Simulation summary

ZrS3 in P21/m
functional: HSE06
calculated energy band gap: 1.98 eV
lab value: band gap 2.0 eV (roughly, at an unstated temperature)

TlSrIO6 in P-31c
functional: HSE06
calculated energy band gap: 3.27 eV

tetragonal Ba$_{2}$AgTeO$_{6}$ in I4/m, #87
functional: HSE06
calculated energy band gap: 1.52 eV

triclinic As$_{2}$Se$_{2}$Cl in P$\bar{1}$, #2
functional: r2SCAN+rVV10
calculated energy band gap: 1.67 eV

tetragonal Ti$_{2}$NiAl in P4/mmm, #123
functional: r2SCAN
calculated energy band gap: 0.00 eV

cubic double perovskite Sr$_{2}$MgTeO$_{6}$ in Fm$\bar{3}$m, #225
functional: HSE06
calculated energy band gap: 4.49 eV

tetragonal Ni$_{12}$GaSi$_{3}$ in P4/mmm, #123
functional: r2SCAN
calculated energy band gap: 0.00 eV

MnCuAuZn in F-43m
functional: r2SCAN
calculated energy band gap: 0.00 eV

orthorhombic RbKPdAs in Ama2, #40
functional: HSE06
calculated energy band gap: 0.00 eV

monoclinic Li$_{2}$SmSbS$_{4}$ in P2/m, #10
functional: HSE06
remark: 4f levels left out
calculated energy band gap: 1.91 eV

triclinic C$_{9}$H$_{10}$Br$_{2}$N$_{2}$O$_{3}$ in P$\bar{1}$, #2
functional: HSE06
calculated energy band gap: 4.21 eV

monoclinic ordered CdSnSb$_{0.5}$P$_{1.5}$ in C2, #5
functional: HSE06
calculated energy band gap: 0.81 eV

sulvanite-type copper niobium sulfide
functional: HSE06
calculated energy band gap: 2.63 eV

tetragonal Mg$_{2}$NbNi$_{9}$ in P4/mmm, #123
functional: r2SCAN
calculated energy band gap: 0.00 eV

KNa2Ag3Cl6 in C2/m
functional: r2SCAN+rVV10
calculated energy band gap: 2.91 eV

monoclinic InCrBr$_{6}$ in C2, #5
functional: HSE06
calculated energy band gap: 3.18 eV